crystal; space group; system; observed; theory; remark; result
cesium silver antimony chloride double perovskite; -; -; a = 10.664 Å (213 K, diffraction); PBEsol; -; "density 3.988 g/cc; mean distance to the closest neighbouring atom 2.859 Å; lattice parameter a 10.57 Å; Sb-site bond length averaged over the 6 nearest neighbours 2.639 Å"
PtNiGeSi; Pmc21; -; -; r²SCAN; -; mean atomic volume 14.2 A^3/atom
InAlSe2; R3m; -; -; sX-LDA; -; calculated band gap 0.00 eV
HfTi2AlC4; Pmmm; on the lattice of HfZr2AlC4; -; r²SCAN-L; -; density of states N(E) averaged over approximately EF ± 0.2 eV 0.396 states/eV per atom
Al2MoTi3C2; No. 156; -; -; PBEsol; -; lowest zone-center optical phonon frequency (negative if imaginary) 94.46 cm^-1
4H-SiC; P63mc; at 15 GPa; SiC (cubic, F-43m) at ambient pressure: smallest direct gap = 6.0 eV (300 K); HSE06; -; calculated smallest direct gap 4.446 eV
Zn2Eu3Ba; No. 99; -; -; HISS; -; magnetization M 3.78 Bohr magnetons per atom
Pd2Rb4As3P; No. 6; -; -; r²SCAN; -; enthalpy of formation -0.63 eV/atom
CuYOSe; No. 129; under 7.5 GPa; CuYOSe (P4/nmm) at ambient pressure: optical gap = 2.58 eV (polycrystal, bulk sample); HSE06; -; calculated smallest direct gap 2.795 eV
SrNbSbO6; Cm; on the lattice of BaNbSbO6; -; r²SCAN; -; "mean distance to the closest neighbouring atom 1.980 Å; Sr-site bond length averaged over the 6 nearest neighbours 2.634 Å"
Ti2Ge; No. 140; cell parameters taken from Hf2Ge; -; rev-vdW-DF2; -; density of states N(E) averaged over approximately EF ± 0.2 eV 0.697 states/eV per atom
Ge3Sn6C; No. 160; -; -; GAM; -; density of states N(E) averaged over approximately EF ± 0.2 eV 0.164 states/eV per atom
AgLi2NaI4; No. 121; -4.5% [110] uniaxial strain; -; PBEsol; -; mean atomic volume 34.5 A^3/atom
InAsO3; No. 160; -; -; PBEsol; -; enthalpy of formation -1.39 eV/atom
LaSiAl; P63/mmc; on the lattice of LaGaAl; -; r²SCAN; doubtful; density of states N(E) averaged over approximately EF ± 0.2 eV 0.307 states/eV per atom
Al2GaCo3; No. 123; -; -; WC; -; density of states N(E) averaged over approximately EF ± 0.2 eV 0.559 states/eV per atom